Computed values

According to DFT (PBEsol), Mg2Y3 (P4/mmm) (at 1.5 GPa) (remark: doubtful) has a refractive index at 193 nm of 1.209. At the HSE06 hybrid DFT level, GaFe$_{2}$La (#194) (in the unit cell of LaFe$_{2}$Si) shows a calculated band gap of 0.00 eV. At the r2SCAN meta-GGA level, FeCr$_{3}$Hf$_{2}$ (#166) shows a density of states within about 0.2 eV of the Fermi level of 0.858 states/eV per atom, a spin polarisation near the Fermi level of 43.78 % and a largest spin moment on one atom of 2.007 μB. At the PET-OMat-S (machine-learned potential) level, HFeOSe (#6) (biaxially strained by -3% in the (010) plane) (remark: doubtful: it relaxed to a cell whose proportions differ from the given one's by over 8%) shows an energy relative to the unstrained cell of 4.198 meV/atom and a mean in-plane stress, positive in tension of -1.546 GPa. At the HSE06+D3 level, beta-O (biaxially strained by -2% in the (0001) plane) (remark: doubtful: two programs disagree under rVV10) shows a volume of 18.4 Å³/atom. At the r2SCAN meta-GGA level, Nb7Ir (R-3m) shows a density of 10.07 g/cm³, a mean distance to the nearest neighbour of 2.775 Å, a lattice constant a of 9.258 Å, a lattice constant c of 11.23 Å and a mean distance from the Ir site to its 14 nearest neighbours of 3.008 Å. In the lab, B (amorphous) shows a smallest direct gap of 2.08 eV (298 K, onset of direct absorption, tentative assignment, 0.37 um film, optical absorption). In the lab, unstrained B (β-rhombohedral, R-3m) shows a hole mass of 1.8 m_e. At the HSE03 level, α-B (#166) (uniaxial strain ε = +0.8% along [11$\bar{2}$0]) shows a calculated smallest direct gap of 2.308 eV and a hole mass (harmonic mean over directions) of 0.274 m_e. Experiment gives GeS2 (phase not stated) a band gap of 3.4 eV. According to DFT-LDA, 1T-GeS2 (P-3m1) has a calculated band gap of 0.51 eV. According to HSE06 hybrid DFT, LiNbO3-type SnZnO$_{3}$ (#161) (uniaxial strain ε = +1.2% along [1$\bar{1}$00]) has a mean transverse strain of -0.388 %. At the HISS level, Nb$_{6}$Ta (#139) shows a calculated band gap of 0.00 eV. According to DFT (PBEsol), BaPb2Te3 (P-3m1) (+0.5% biaxial strain in the (0001) plane) has a mean electron mass of 0.17 m_e. According to DFT (PBEsol), CuCo$_{3}$Mo$_{3}$ (#160) (P = 8 GPa) has a volume of 12.4 Å³/atom. At the SevenNet-0 (machine-learned potential) level, AlGa$_{2}$B$_{2}$As$_{5}$ (#160) (R3m ordering, 30% unlike pairs) shows an elastic constant C44 of 26.80 GPa, a highest zone-centre vibration of the computed cell of 566.1 cm⁻¹, an energy relative to the R3m order with 40% unlike pairs of 1.693 meV/atom, a Poisson's ratio (Hill average) of 0.305, a Vickers hardness (empirical estimate) of 4.872 GPa and a longitudinal speed of sound in a polycrystal of 4.859 km/s. At the r2SCAN meta-GGA level, Tl$_{3}$SeO$_{3}$F$_{3}$ (#146) (in the unit cell of Tl$_{3}$TeO$_{3}$F$_{3}$) shows an onset of strong absorption (10 per μm) of 2.812 eV, a reflectance at 589 nm of 14.25 %, a refractive index at 589 nm of 2.213, an extinction coefficient at 589 nm of 0.001, a refractive index at 193 nm of 2.172 and an extinction coefficient at 193 nm of 0.989. In the lab, IrTi (phase not stated) shows a band gap of 0 eV (a metal, no gap). At the PBEsol+SOC level, L10 IrTi shows a calculated band gap of 0.00 eV. According to rSCAN, HfHg$_{3}$Se$_{2}$Br$_{6}$ (#14) ([100]–[010] shear strain: +3.38%) has a calculated band gap of 2.39 eV. According to r2SCAN meta-GGA, Al$_{5}$IrCoTa (#1) has an energy of formation of -0.38 eV/atom. According to vdW-DF2, B5Al3PSb7 (Pmm2) (-2.4% uniaxial strain along [100]) has a density of states within about 0.4 eV of the Fermi level of 0.092 states/eV per atom. According to DFT (PBEsol), InNiCoSb (#51) (remark: without LO-TO splitting) has a top optical phonon of 273 cm-1. At the vdW-DF level, hexagonal NiSrO$_{3}$ (#194) shows a mean electron mass of 1.46 m_e. According to r2SCAN+SOC, CdZn$_{4}$Mg$_{6}$Si (#65) (remark: doubtful) has a density of states within about 0.4 eV of the Fermi level of 0.295 states/eV per atom. When GaSe (P63mc) is measured, the band gap is 2.3 eV (film, 3 layers, 77 K, scanning tunnelling spectroscopy). According to MVS, δ-GaSe ([11$\bar{2}$0]–[0001] shear strain: +3.6%) has a calculated band gap of 2.03 eV. According to DFT-LDA, Sn$_{2}$GeSSe$_{5}$ (#156) has a volume of 22.9 Å³/atom. At the DFT (PBEsol) level, Cu4In4Se7S (Imm2) (-2.4% uniaxial strain along [010]) shows a calculated band gap of 0.00 eV.